{"compound": "AlB2-type TaB2", "space_group": "P6/mmm", "method": "DFT-PBEsol", "volume per atom [Å³/atom]": 9.1, "measured": "volume 8.98 Å³/atom (diffraction)"}
{"compound": "WSTe", "space_group": "P-6m2", "system": "+3.6% uniaxial strain along [11-20]", "method": "DFT (LDA)", "remark": "doubtful: it includes the strain energy of another functional's geometry", "strain-induced change in total energy [meV atom⁻¹]": 17.26}
{"compound": "half-Heusler TaFeSb", "space_group": "F-43m, cubic", "system": "under biaxial strain of +0.5% in the (001) plane", "method": "DFT (LDA)", "remark": "doubtful", "effective mass of electrons [m₀]": 0.33}
{"compound": "TaWMoN3", "space_group": "R3, rhombohedral", "system": "under biaxial strain of -1.5% in the (0001) plane", "method": "DFT-PBE", "average DOS within approximately ±0.2 eV of the Fermi level [states/eV per atom]": 0.484, "strain-induced change in total energy [meV atom⁻¹]": 10.02, "mean in-plane stress σ_∥ (positive = tensile) [GPa]": -10.71}
{"compound": "MnS (manganese sulfide)", "space_group": "R-3m, rhombohedral", "system": "under biaxial strain of +3.6% in the (0001) plane", "method": "DFT-PBEsol", "remark": "doubtful", "effective mass of electrons [m₀]": 0.83}
{"compound": "Co7Ir3", "space_group": "P3m1, trigonal", "method": "PET-OMat-S (machine-learned potential)", "elastic modulus C44 [GPa]": 91.34}
{"compound": "hexagonal diamond silicon", "space_group": "P63/mmc, hexagonal", "system": "under uniaxial strain of +2.4% in the [1-100] direction", "method": "DFT-PBEsol", "volume per atom [Å³/atom]": 20.3, "measured": "unstrained Si (Fd-3m): volume 20.02 Å³/atom (298 K, diffraction)"}
{"compound": "GeNi2O4", "space_group": "I-42m, tetragonal", "system": "cell parameters taken from GeCu2O4", "method": "DFT-PBEsol", "net magnetization [μB per atom]": 0.05}